hexagonal-diamond Ge [P63/mmc] | PBE | cell volume per atom: 24 Å3/atom; vs measured: Ge (Fd-3m): volume 22.63 Å³/atom (diffraction)
SrAl2SnO6 [I-42m], at 4 GPa | PBEsol | cell volume per atom: 10 Å3/atom
cubic perovskite silver tantalate, -3% biaxial strain parallel to (001) | CHGNet 0.3.0 (machine-learned potential) | cell volume per atom: 12 Å3/atom; vs measured: unstrained AgTaO3 (R3c): volume 12.10 Å³/atom (diffraction)
VIrSi [F-43m, no. 216] | WC | cell volume per atom: 15 Å3/atom
Ge6SeTe5 [Cm, no. 8], -1% biaxial strain parallel to (001) | LDA | cell volume per atom: 25 Å3/atom
Hf2Al3C4 [P63/mmc] | PBE | cell volume per atom: 12 Å3/atom
MgTiNi2Bi2 [R3m, no. 160] | PET-MAD-S 1.6 (machine-learned potential) | cell volume per atom: 19 Å3/atom
zinc-blende gallium antimonide [F-43m, no. 216], uniaxially strained by -0.8% along [001] | PBE+D3 | cell volume per atom: 30 Å3/atom
ordered CdS0.75Se0.25 [R3m, no. 160] | PBE | cell volume per atom: 27 Å3/atom
CoCuSn2 [P-3m1, no. 164], -0.8% biaxial strain parallel to (11-20) | PBEsol | cell volume per atom: 17 Å3/atom
Cd2Zr2P3Cl3 [C2/m, no. 12] | SevenNet-0+D3(BJ) (machine-learned potential) | cell volume per atom: 22 Å3/atom
Sr2NiCoO6 [P4/mmm, no. 123], -2.4% biaxial strain parallel to (100) | PET-OMat-S (machine-learned potential) | cell volume per atom: 11 Å3/atom
MnZnO2 [Cm, no. 8] | PET-OMat-S (machine-learned potential) (remark: doubtful) | cell volume per atom: 13 Å3/atom
GaAlNP [P3m1, no. 156], uniaxially strained by +1% along [0001] | PBEsol | cell volume per atom: 15 Å3/atom
In2GaAl3N6 [Cm] | LDA | cell volume per atom: 12 Å3/atom
MnSnTa2O8 [C2/m, no. 12], spin-restricted | PBEsol | cell volume per atom: 13 Å3/atom
Au4InBi [P-6m2, no. 187], at 8 gigapascals | PBE | cell volume per atom: 20 Å3/atom
ZnSnAs2 [P-4m2] | PBE | cell volume per atom: 26 Å3/atom; vs measured: ZnSnAs2 (I-42d): volume 25.04 Å³/atom (diffraction)
lithium fluoride (LiF) [Fm-3m, no. 225] | PBE | cell volume per atom: 8 Å3/atom; vs measured: volume 8.17 Å³/atom (diffraction)
ordered PbZr0.5Ti0.5O3 [Amm2, no. 38] | PBE | cell volume per atom: 14 Å3/atom
BaAg2Se2 [I4/mmm, no. 139], +2% biaxial strain parallel to (001) | r2SCAN | cell volume per atom: 26 Å3/atom
Al2NP [R3m, no. 160], uniaxially strained by -1% along [1-100] | PBEsol | cell volume per atom: 15 Å3/atom
hexagonal gallium telluride | rev-vdW-DF2 | cell volume per atom: 31 Å3/atom; vs measured: GaTe (C2/m): volume 29.94 Å³/atom (diffraction)
rock-salt indium nitride [Fm-3m, no. 225], at 3 gigapascals | PET-OMat-S (machine-learned potential) | cell volume per atom: 13 Å3/atom; vs measured: InN (P63mc) at ambient pressure: volume 15.39 Å³/atom (diffraction)
Pb6S3SeTe2 [P2/m], -1.5% biaxial strain in the (001) plane | PBE | cell volume per atom: 30 Å3/atom
Ag7Cd [Cmmm, no. 65], +2% biaxial strain parallel to (010) | GFN1-xTB (tight binding) | cell volume per atom: 19 Å3/atom
ordered Ba0.5Sr0.5Zr0.5Ti0.5O3 [Pmm2, no. 25] | TPSS | cell volume per atom: 14 Å3/atom
WMoGeSi3 [P4mm], +3.6% biaxial strain in the (001) plane | PBE | cell volume per atom: 15 Å3/atom
MnFePtNi9 [Amm2, no. 38], uniaxially strained by +3% along [100] | PET-OMat-S (machine-learned potential) | cell volume per atom: 12 Å3/atom
Li6CSe [R-3m, no. 166] | AM05 | cell volume per atom: 12 Å3/atom
Ga2AlN3 [Imm2], +1% uniaxial strain along [010] | r2SCAN+rVV10+SOC | cell volume per atom: 11 Å3/atom
TiCo2Ni [P4/mmm, no. 123] | EAM (force field) | cell volume per atom: 12 Å3/atom